Task: estimate the HSE06 hybrid DFT result for orthorhombic LaWN3 [Pna21].
Answer: calculated Eg (direct) 1.46 eV
When LaWN3 (R3c) is measured, the smallest direct gap is 2.2 eV (powder).

Q: What does HSE06 hybrid DFT give for rhombohedral BeAl2O4 [R-3m]?
A: The calculated Eg (direct) is 8.55 eV and the density is 3.72 g/cm^3.
In experiments on BeAl2O4 (Pnma), the band gap is 9.0 eV (approximate value) and the density is 3.7 g/cm³.

Q: What does HSE06 hybrid DFT give for triclinic Ca2Zr5O12 [P-1]?
A: The calculated Eg (direct) is 5.68 eV.

Q: What does HSE06 hybrid DFT give for tetragonal Li6GeS [I41/amd]?
A: The calculated Eg (direct) is 1.79 eV.

Task: estimate the HSE06 hybrid DFT result for LiTiIrO4 [Imma].
Answer: calculated Eg (direct) 1.97 eV

Q: What does HSE06 hybrid DFT give for rhombohedral La2InAlO6 [R-3]?
A: The calculated Eg (direct) is 6.02 eV.

Task: estimate the HSE06 hybrid DFT result for monoclinic PbHoF5 [C2/c] (remark: 4f levels left out).
Answer: calculated Eg (direct) 6.75 eV

Q: What does HSE06 hybrid DFT give for orthorhombic MgGaSbTe [Pmm2]?
A: The calculated Eg (direct) is 1.21 eV.

Task: estimate the HSE06 hybrid DFT result for tetragonal KCoCl3 [P4/mmm].
Answer: calculated Eg (direct) 4.00 eV

Q: What does HSE06 hybrid DFT give for orthorhombic BaCaAl4O8 [Imm2]?
A: The calculated Eg (direct) is 6.67 eV, the density is 3.72 g/cm^3 and the ΔE vs. competing phases is -9 meV per atom.

Task: estimate the HSE06 hybrid DFT result for AgBe2InTe4 [I-42m].
Answer: calculated Eg (direct) 2.08 eV

Task: estimate the HSE06 hybrid DFT result for tetragonal Cs2MgI2Cl4 [P4/mmm].
Answer: calculated Eg (direct) 3.05 eV

Task: estimate the HSE06 hybrid DFT result for rhombohedral LuMg2TaO6 [R3].
Answer: calculated Eg (direct) 6.29 eV, density 7.26 g/cm^3 and ΔE vs. competing phases 53 meV per atom

Task: estimate the r2SCAN meta-GGA result for tetragonal MgAl2S4 [P-42c].
Answer: calculated Eg (direct) 4.42 eV
In experiments on MgAl2S4 (Pnma), the band gap is 4.33 eV (single crystal, 13 K, optical absorption).

Q: What does r2SCANh give for tetragonal La4Ti3O9S3 [P4/nmm]?
A: The calculated Eg (direct) is 1.95 eV, the density is 5.19 g/cm^3 and the ΔE vs. competing phases is 26 meV per atom.

Task: estimate the HSE06 hybrid DFT result for orthorhombic Cs2Zn3O4 [Ibam].
Answer: calculated Eg (direct) 3.67 eV and density 5.59 g/cm^3

Task: estimate the HSE06 hybrid DFT result for Cs2MgCdBr6 [Fm-3m].
Answer: calculated Eg (direct) 2.86 eV

Q: What does HSE06 hybrid DFT give for triclinic Y4Zr3O12 [P-1]?
A: The calculated Eg (direct) is 5.96 eV.

Task: estimate the HSE06 hybrid DFT result for Y3SnBr5 [C2/m].
Answer: calculated Eg (direct) 0.61 eV

Q: What does HSE06 hybrid DFT give for Al(SO4)F [Pnma]?
A: The calculated Eg (direct) is 8.46 eV, the density is 3.11 g/cm^3 and the ΔE vs. competing phases is 8 meV per atom.

Task: estimate the r2SCAN meta-GGA result for rhombohedral CaTm4C2O3 [R-3m] (remark: 4f levels left out).
Answer: calculated Eg (direct) 0.41 eV

Task: estimate the HSE06 hybrid DFT result for Be3P2 [I-42d].
Answer: calculated Eg (direct) 1.40 eV

Q: What does HSE06 hybrid DFT give for orthorhombic Sr2NiO3 [Cmcm]?
A: The calculated Eg (direct) is 1.16 eV.

Q: What does r2SCAN meta-GGA give for tetragonal SrGeN2 [I-4m2]?
A: The calculated Eg (direct) is 2.14 eV.